Computed values

Formula	Symmetry	Case	Functional	Remark	Enthalpy of formation [eV atom⁻¹]	observed
monoclinic SnGe2SiO8	P2	-	LAK	doubtful: it includes the strain energy of another functional's geometry	-2.05	-
monoclinic Ge2SSe	P2_1/m	-	DFT-LDA	doubtful: it includes the strain energy of another functional's geometry	-0.32	-
α-GeS	-	atomically thin sheet, 1 layer	PET-MAD-S 1.6 (machine-learned potential)	doubtful: it includes the strain energy of another functional's geometry	-0.22	-
Bi3Sb3Se3Te2S4	-	atomically thin sheet	DFT (r2SCAN)	doubtful: it includes the strain energy of another functional's geometry	-0.28	-
orthorhombic WMoGeSi3	Amm2	-	DFT (PBEsol)	-	-0.41	-
monoclinic HfTiO4	P2/c	-	DFT (PBE)	-	-3.24	HfTiO4 (orthorhombic alpha-PbO2 type, disordered, Pbcn): formation enthalpy = -2034 kJ/mol, or -3.513 eV/atom (powder, 298 K, oxide-melt solution calorimetry with tabulated oxide enthalpies)
hexagonal BaAl2P2	P6_3/mmc	-	BLYP	-	-0.92	-
rhombohedral GaFe3O6	R3	-	DFT (PBEsol)	-	-1.40	-
GeBi2Se4	R3m	sheet, 1 layer	PET-OMAD-S (machine-learned potential)	doubtful: it includes the strain energy of another functional's geometry	-0.30	-
rhombohedral GeSb2S2Te2	R3m	-	DFT-LDA	doubtful: it includes the strain energy of another functional's geometry	-0.20	-
MgPbSSe	R3m	-	DFT (PBE)	-	-0.89	-
SnGe4	Imm2	-	PBE+D3(BJ)	-	0.03	-